DFT results

carlinite (thallium(I) sulfide) was studied in r²SCANh, where its lattice constant a equals 12.301 Å and its lattice constant c equals 18.998 Å. Experimentally, it has a = 12.2, c = 18.17 Å (distorted anti-CdI2 type).
Within r²SCAN+rVV10, YNiGe3 [Cmmm, no. 65] is found to have a lattice constant a of 4.058 Å, a lattice constant b of 21.435 Å and a lattice constant c of 4.064 Å. In experiments on it, a = 4.054, b = 21.52, c = 4.062 Å (orthorhombic SmNiGe3-type, 300 K, Cmmm setting, powder x-ray diffraction with Si reference, on the paper's own axes).
yttrium nickel borocarbide (YNi2B2C) [I4/mmm, no. 139] was studied in revPBE+D3, where its lattice constant a equals 3.500 Å and its lattice constant c equals 10.306 Å. In the lab, it shows a = 3.528, c = 10.546 Å (polycrystal, X-ray diffraction).
La3CuO2S3 [Pnma, no. 62] was studied in DFT-PBEsol, where its lattice constant a equals 13.886 Å, its lattice constant b equals 3.893 Å and its lattice constant c equals 12.381 Å. In the lab, it shows a = 14.032, b = 3.934, c = 12.521 Å (diffraction, on the paper's own axes).